r2SCAN run on MoNi3 in Pm-3n, no. 223 finished: volume = 11.8 Å³ per atom [expt.: MoNi3 (Pmmn): volume = 11.90 Å³/atom (diffraction)]
LDA run on Cr2ZrS4 in C2/m, no. 12, nonmagnetic calculation (remark: doubtful: it includes the strain energy of another functional's geometry) finished: energy relative to the ferromagnetic start = -188.0 meV per Cr atom
r2SCAN run on Ni2Si in Pnma, -0.75% biaxial strain in the (100) plane finished: longest distance from Si to its first shell of neighbours = 2.749 Å, strain normal to the (100) plane = 1.072 %
RS-DDH run on CaSiP2O8 in C2/c, no. 15, -3.6% [001] uniaxial strain finished: calculated smallest direct gap = 9.628 eV
LDA run on Ge4Si7C in P3m1, no. 156, biaxial ε_∥ = +1.5%, (0001) plane finished: calculated band gap = 0.00 eV
G0W0+BSE run on Ba3SrTaNbO9 in P3m1, no. 156 finished: binding energy of the lowest direct exciton = 0.785 eV, energy of the lowest bright exciton = 4.851 eV, refractive index at 589 nm with excitons = 2.096
SCAN run on TiNiCo2 in P4/mmm, no. 123 (remark: doubtful: it relaxed to a cell whose proportions differ from the given one's by over 8%) finished: net moment = 0.47 μB per atom
MACE-MPA-0 (machine-learned potential) run on TiMoN2 in R-3m, no. 166 finished: energy of formation = -0.98 eV per atom